DFT results

* YbAu2In [Fm-3m], +0.75% biaxial strain in the (111) plane: CHGNet 0.3.0 (machine-learned potential) average volume per atom 22 Å^3/atom; vs experiment: unstrained YbAu2In (Fm-3m): volume = 20.18 Å³/atom (diffraction)
* Ag5CuSn2 [Pm]: PET-OMat-S (machine-learned potential) average volume per atom 19 Å^3/atom
* BaPbSn2O6 [P4/mmm], +0.8% isotropic strain within the (001) plane: PBE average volume per atom 15 Å^3/atom
* Bi2SSeTe [R3m]: PBE+D3(BJ) average volume per atom 29 Å^3/atom